DFT results

compound; symmetry; system; method; remark; result; measured
(010)-oriented NbTaP4 surface; Cm; film thickness 6.5 Å; PW91; doubtful: it includes the strain energy of another functional's geometry; specific surface energy 1.91 J/m^2; -
MnFeCo; Fmm2; (100) surface, 4.1 Å film; DFT (PBE); -; "D(E) averaged from about 0.2 eV below to about 0.2 eV above EF 1.312 states/eV per atom; spin polarization P close to the Fermi level -42.81 %; largest atomic spin magnetic moment 3.669 μB"; -
WTiO4; Pmma; (100) surface, 5.9 Å film; DFT (PBEsol); -; specific surface energy 1.07 J/m^2; -
Ni3Pt4; Cm; -; EAM (force field); -; bulk modulus 218 GPa; -
InSc2; P63/mmc; -; DFT-LDA; doubtful; D(E) averaged from about 0.4 eV below to about 0.4 eV above EF 1.156 states/eV per atom; -
MoHf2SiC4; P3m1; -; DFT (PBEsol); -; D(E) averaged from about 0.4 eV below to about 0.4 eV above EF 0.280 states/eV per atom; -
anatase-type ZrO2; I41/amd; -; DFT (PBEsol); -; computed energy gap 3.89 eV; ZrO2 (phase not stated): band gap 5.8 eV (indirect)
Cu3Fe; P4/mmm; -; DFT (PBE); -; "elastic modulus C12 73.30 GPa; elastic modulus C13 117.7 GPa; elastic modulus C33 191.0 GPa; elastic modulus C44 83.98 GPa; largest atomic spin magnetic moment 2.612 μB; ν_VRH 0.332"; -
TaLiO3; C2/m; -; hybrid DFT (HSE06); -; computed energy gap 5.82 eV; TaLiO3 (R3c): band gap 4.53 eV (powder, diffuse reflectance)
MnLi2Na4Cl8; I4/mmm; Va_Na (q = 0) defect, calculated in a cell of 30 atoms; DFT (PBE); -; "net magnetic moment of the simulation cell (spin only) 9 μB; largest atomic spin magnetic moment 3.919 μB"; -
(11-20)-oriented Si2GeSn surface; P3m1; film thickness: 8.1 Å, termination: H; RPBE; -; ionisation energy 4.69 eV; -
SnGeSi; P3m1; Va_Ge (q = 0) defect (next to 4 Si), 24-atom supercell, referenced to the pure elements; DFT (PBEsol); -; defect formation energy 1.75 eV; -
Al4PAs3; Amm2; -; DFT (PBEsol); -; "lattice parameter a 3.982 Å; lattice parameter b 7.971 Å; unit-cell edge length c 11.26 Å"; -
B4 MgO; -; Mg_i (q = 0) defect, calculated in a cell of 36 atoms; PBE0; -; "computed maximum bandgap in the neighbourhood of the Fermi energy 4.386 eV; computed ε(lowest unoccupied) − ε(highest occupied) 0.000 eV"; undoped MgO (magnesia, Fm-3m): band gap 7.8 eV
Hf2TiC3; P-3m1; neutral Ti vacancy, 24-atom cell; DFT (PBE); -; "mean radial displacement of the defect's first coordination shell (positive outward) 0.087 Å; max. displacement of host atoms 0.088 Å"; -
In4TeSe2S; Pm; -; DFT-LDA; doubtful: it includes the strain energy of another functional's geometry; energy of mixing ΔE_mix (reference states: In4Se3S and In4Te3S, both in space group Pm) 8.921 meV per atom; -
Al4Co6TiTa; Pmm2; -; MACE-MPA-0 (machine-learned potential); -; "Voigt–Reuss–Hill shear modulus 79.24 GPa; Hill-averaged Young's modulus 209.1 GPa; maximum phonon frequency at Γ (simulation cell) 358.6 cm⁻¹; energy of mixing ΔE_mix (reference states: TiCo3Al2 and TaCo3Al2, both in space group Pmma) -0.089 meV per atom"; -
SnCdTe2; R-3m; (11-20) surface, 8.9 Å film; DFT (PBE); -; specific surface energy 0.16 J/m^2; -
(001)-oriented PdK2F4 surface; I4/mmm; film thickness 19.2 Å; DFT (PBEsol); -; computed energy gap 0.00 eV; -
TiZrSr2O6; Fm-3m; -; DFT-LDA; -; cell volume per atom 12.6 Å³/atom; -
(100)-oriented Nb3B2 surface; P4/mbm; film thickness 12.4 Å; DFT (PBE); -; electron work function 3.86 eV; Nb3B2 (P4/mbm): work function 3.37 eV (298 K)
Fe3CuCo4Mn4Ni4; I4mm; -; DFT (PBE); -; cell volume per atom 11.8 Å³/atom; -
(110)-oriented SnTi2N3Br surface; P4/mmm; film thickness 4.3 Å; DFT (PBEsol); -; electron affinity 4.90 eV; -
(010)-oriented TiZrHfN3 surface; Imm2; film thickness 4.4 Å; PET-OMAD-S (machine-learned potential); -; specific surface energy 1.39 J/m^2; -